Formula	Space group	Case	Method	Remark	Result	experiment
zinc-blende-type ZnO alloyed with Li and Ga at cation fractions of 8.33% and 8.33%, respectively	-	cell and ions relaxed to zero stress, single Zn$_{40}$Li$_{4}$Ga$_{4}$O$_{48}$ SQS cell	DFT (r2SCAN)	not checked against measurements	lattice constant a 4.534 Å	-
Heusler ScPd$_{2}$In	Fm$\bar{3}$m, #225	-	RPBE	the lattice has imaginary phonons at 295 K in one or more functionals	lattice constant a 6.651 Å	-
rutile TiO2 with 2 Al for Ti and 1 O vacancy in 8 formula units	-	lowest arrangement found, (110) film at +2% biaxial strain, space group Cm, the ideal rutile cell's axes a ≤ b	r²SCAN+rVV10	not checked against measurements	lattice constant a 4.551 Å; lattice constant b 4.551 Å; lattice constant c 3.013 Å; volume per formula unit 31.21 Å³; largest deviation of a cell angle from 90° 0.5 degrees	-
(Zn, Si) co-doped layered hexagonal AlN with 12.5% Zn and 12.5% Si on the cation sites, layers held flat	-	cell and ions relaxed to zero stress, single Al$_{36}$Zn$_{6}$Si$_{6}$N$_{48}$ SQS cell	DFT-PBEsol	not checked against measurements	lattice constant a 3.296 Å; lattice constant c 4.189 Å	-
polar orthorhombic (Pca21) Hf0.5Zr0.5O2 with Sc on 6.25% of the cation sites and compensating vacancies on 1.56% of the O sites	-	(111) film at -1% biaxial strain, one quasi-random Hf15Zr15Sc2O63 cell	DFT-PBEsol	not checked against measurements	lattice constant a 5.206 Å; lattice constant b 5.013 Å; lattice constant c 5.060 Å	-
rock-salt AlN co-doped with 4.17 at.% Be and 4.17 at.% Hf (cation basis)	-	cell and ions relaxed to zero stress, single Al$_{44}$Be$_{2}$Hf$_{2}$N$_{48}$ SQS cell	DFT (LDA)	not checked against measurements	lattice constant a 4.039 Å	-
wurtzite-type AlN with gallium substituted on 12.5% and lutetium on 12.5% of the cation sites	-	cell and ions relaxed to zero stress, single Al$_{36}$Ga$_{6}$Lu$_{6}$N$_{48}$ SQS cell	r²SCAN+rVV10	not checked against measurements	lattice constant a 3.187 Å; lattice constant c 5.069 Å	-
polar orthorhombic (Pca21) ZrO$_{2}$	-	(111) film, biaxial in-plane strain of -1%	DFT-PBEsol	not checked against measurements	lattice constant a 5.233 Å; lattice constant b 5.032 Å; lattice constant c 5.054 Å	-
polar orthorhombic (Pca21) HfO2 with Zr on 50% of the cation sites, with the dopants filling adjacent cation planes in turn, normal to the polar phase's b axis	-	stress-free, Hf16Zr16O64 cell	hybrid DFT (HSE06)	-	lattice constant a 5.256 Å; lattice constant b 5.046 Å; lattice constant c 5.072 Å	-
Be-substituted rutile TiO$_{2}$ (16-f.u. supercell, 1 Be_Ti, 1 oxygen vacancy)	-	most stable of the configurations tested, unstressed P1 structure, axes as in ideal rutile with a ≤ b	r²SCAN+rVV10	not checked against measurements; the rutile cell is partly reconstructed; the rutile cell can't hold a distortion that may lower it	lattice constant a 4.578 Å; lattice constant b 4.640 Å; lattice constant c 2.938 Å; volume per formula unit 31.20 Å³; largest deviation of a cell angle from 90° 0.8 degrees	-
layered hexagonal (held flat) Al0.83Sc0.17N with Ga on 33.3% of the cation sites	-	stress-free, one quasi-random Al24Ga16Sc8N48 cell	DFT-PBEsol	-	lattice constant a 3.376 Å; lattice constant c 4.361 Å	-
La-doped wurtzite GaN with La on 33.3% of cation sites	-	(0001) epitaxial film, -3% biaxial strain, alloy modeled by one Ga$_{32}$La$_{16}$N$_{48}$ SQS	r²SCAN+rVV10	not checked against measurements	lattice constant a 3.328 Å; lattice constant c 5.738 Å	-
YPdTl	P$\bar{6}$2m, #189	-	DFT (r2SCAN)	-	lattice constant a 7.821 Å; lattice constant c 3.762 Å	a = 7.748, c = 3.751 Å (diffraction)
w-AlN with 18.8% Ge and 6.25% compensating vacancies on the cation sublattice	-	cell and ions relaxed to zero stress, single Al$_{36}$Ge$_{9}$N$_{48}$ SQS cell	r²SCAN+rVV10	not checked against measurements	lattice constant a 3.114 Å; lattice constant c 5.002 Å	-
wurtzite-type GaN with calcium substituted on 25% and tantalum on 12.5% of the cation sites	-	cell and ions relaxed to zero stress, single Ga$_{30}$Ca$_{12}$Ta$_{6}$N$_{48}$ SQS cell	r²SCAN+rVV10	not checked against measurements	lattice constant a 3.354 Å; lattice constant c 5.404 Å	-
wurtzite AlN with Mg on 16.7% of the cation sites and Ta on 8.33% of the cation sites	-	(0001) film at -2% biaxial strain, one quasi-random Al36Mg8Ta4N48 cell	DFT (r2SCAN)	not checked against measurements	lattice constant a 3.120 Å; lattice constant c 5.106 Å	-
zinc blende AlN with Mg on 8.33% of the cation sites and Ti on 8.33% of the cation sites	-	stress-free, one quasi-random Al40Mg4Ti4N48 cell	DFT (LDA)	not checked against measurements	lattice constant a 4.383 Å	-
W$_{2}$CoB$_{2}$	Immm, #71	-	RPBE	-	lattice constant a 3.1991 Å; lattice constant b 4.5897 Å; lattice constant c 7.1399 Å	a = 3.177 Å (quoted experimental cell, on the paper's own axes)
layered hexagonal (held flat) AlN with Ca on 8.33% of the cation sites and Si on 8.33% of the cation sites	-	clamped to the wurtzite phase's (0001) plane at -1% biaxial strain, one quasi-random Al40Ca4Si4N48 cell	DFT (r2SCAN)	not checked against measurements	lattice constant a 3.113 Å; lattice constant c 4.579 Å	-
(Ca, Ti) co-doped layered hexagonal GaN with 25% Ca and 25% Ti on the cation sites, layers held flat	-	cell and ions relaxed to zero stress, single Ga$_{24}$Ca$_{12}$Ti$_{12}$N$_{48}$ SQS cell	DFT (LDA)	not checked against measurements	lattice constant a 3.501 Å; lattice constant c 4.508 Å	-
polar orthorhombic (Pca21) ZrO$_{2}$ with Zn on 3.12% of the cation sites and Mo on 3.12% of the cation sites	-	cell and ions relaxed to zero stress, single Zr$_{30}$ZnMoO$_{64}$ SQS cell	DFT (LDA)	not checked against measurements	lattice constant a 5.207 Å; lattice constant b 5.007 Å; lattice constant c 5.025 Å	-
yttrium-doped GaN, rocksalt phase, doping level 33.3% of cation sites	-	cell and ions relaxed to zero stress, single Ga$_{32}$Y$_{16}$N$_{48}$ SQS cell	DFT-PBEsol	not checked against measurements	lattice constant a 4.546 Å	-
polar orthorhombic Hf$_{0.5}$Zr$_{0.5}$O$_{2}$ (Pca2₁) with N on 3.12% of anion sites, charge-compensated by vacancies on 1.56% of O sites	-	cell and ions relaxed to zero stress, single Hf$_{16}$Zr$_{16}$O$_{61}$N$_{2}$ SQS cell	r²SCAN+rVV10	not checked against measurements	lattice constant a 5.247 Å; lattice constant b 5.042 Å; lattice constant c 5.082 Å	-
wurtzite GaN with Li on 16.7% of the cation sites and Nb on 16.7% of the cation sites	-	stress-free, one quasi-random Ga32Li8Nb8N48 cell	DFT (r2SCAN)	not checked against measurements	lattice constant a 3.263 Å; lattice constant c 5.147 Å	-
wurtzite-type AlN with calcium substituted on 8.33% and titanium on 8.33% of the cation sites	-	(0001) epitaxial film, -3% biaxial strain, alloy modeled by one Al$_{40}$Ca$_{4}$Ti$_{4}$N$_{48}$ SQS	r²SCAN+rVV10	not checked against measurements	lattice constant a 3.085 Å; lattice constant c 5.132 Å	-
polar orthorhombic (Pca21) HfO$_{2}$ with Te on 3.12% of the cation sites	-	cell and ions relaxed to zero stress, single Hf$_{31}$TeO$_{64}$ SQS cell	hybrid DFT (HSE06)	not checked against measurements	lattice constant a 5.257 Å; lattice constant b 5.043 Å; lattice constant c 5.068 Å	-
rock-salt-structured MgO with Mg-site Sr substitution (8 in 16 f.u.)	-	one quasirandom arrangement, vanishing stress tensor, sp. gr. P1, pseudocubic directions labeled so that a ≤ b ≤ c	r²SCAN+rVV10	not checked against measurements	lattice constant a 4.638 Å; lattice constant b 4.848 Å; lattice constant c 5.012 Å; volume per formula unit 28.15 Å³; largest deviation of a cell angle from 90° 1.7 degrees	-
wurtzite-type GaN with calcium substituted on 16.7% and germanium on 16.7% of the cation sites	-	cell and ions relaxed to zero stress, single Ga$_{32}$Ca$_{8}$Ge$_{8}$N$_{48}$ SQS cell	hybrid DFT (HSE06)	not checked against measurements	lattice constant a 3.274 Å; lattice constant c 5.269 Å	-
wurtzite-type ZnO with sodium substituted on 16.7% and aluminum on 16.7% of the cation sites	-	cell and ions relaxed to zero stress, single Zn$_{32}$Na$_{8}$Al$_{8}$O$_{48}$ SQS cell	DFT-PBEsol	not checked against measurements	lattice constant a 3.262 Å; lattice constant c 5.200 Å	-
layered hexagonal ZnO doped with 16.7 cat% Be, held flat	-	cell and ions relaxed to zero stress, single Zn$_{40}$Be$_{8}$O$_{48}$ SQS cell	DFT (LDA)	not checked against measurements	lattice constant a 3.232 Å; lattice constant c 4.554 Å	-
(Ca, Si) co-doped layered hexagonal AlN with 4.17% Ca and 4.17% Si on the cation sites, layers held flat	-	cell and ions relaxed to zero stress, single Al$_{44}$Ca$_{2}$Si$_{2}$N$_{48}$ SQS cell	DFT (LDA)	not checked against measurements	lattice constant a 3.297 Å; lattice constant c 4.130 Å	-
the 180° domain wall on (11-20) in wurtzite Ga0.683Sc0.317N	-	the armchair inversion boundary, one random arrangement of 240 sites	r²SCAN+rVV10	-	lattice constant a (of a single domain) 3.292 Å; lattice constant c (of a single domain) 5.196 Å	-